PBEsol+DMFT run on orthorhombic Sc2Ni2Zn in Immm finished: highest long-lived on-site d-electron moment in the paramagnetic (PM) phase = 0.000 μB, largest unscreened (instantaneous) d-shell local moment = 0.987 μB, mass enhancement factor = 1.079
DFT-PBEsol run on cubic ZrPtPdMg in F-43m finished: softest optical mode frequency at q = 0 (negative if unstable) = 82.63 cm⁻¹
SOGGA run on Zr3IrCoNiAl3 in P-6 finished: electronic density of states near the Fermi level (within about 0.2 eV) = 0.517 states/eV per atom
hybrid DFT (HSE06) run on orthorhombic BaSrCu3O5 in Amm2, (001) in-plane biaxial strain of -3%, no out-of-plane cell relaxation finished: calculated electronic band gap = 0.0 eV
SCAN+rVV10 run on orthorhombic Zn2Al in Cmmm, same cell size and shape as Ag2Al (remark: doubtful: it relaxed to a cell whose proportions differ from the given one's by over 8%) finished: electronic density of states near the Fermi level (within about 0.2 eV) = 0.332 states/eV per atom
PET-MAD-S 1.6 (machine-learned potential) run on Mg3Cu2 in P-3m1 finished: bulk elastic modulus = 57 GPa
DFT (r2SCAN) run on MgCdTe2 in P-4m2, at 0.5 GPa finished: change in cell volume = -1.221 %
DFT (r2SCAN) run on monoclinic CuNbO3 in C2/m, -3% isotropic strain within the (100) plane finished: average volume per atom = 13 Å³ per atom; vs experiment: unstrained CuNbO3 (C2/m): volume = 13.54 Å³/atom (diffraction)
hybrid DFT (HSE06) run on tetragonal AlSb in P42/mnm, same cell size and shape as GaSb finished: mean nearest-neighbour distance = 2.648 Å, mean distance between the aluminum site and the 4 closest atoms = 2.666 Å
HSE12s run on Pd3Nb2O8 in P-1 finished: calculated Eg^dir = 2.807 eV
MACE-MPA-0 (machine-learned potential) run on Ge5SSe2Te2 in I4mm finished: softest optical mode frequency at q = 0 (negative if unstable) = -103.6 cm⁻¹
MACE-MPA-0 (machine-learned potential) run on Rh2As in Fm-3m finished: enthalpy of formation = -0.5 eV/atom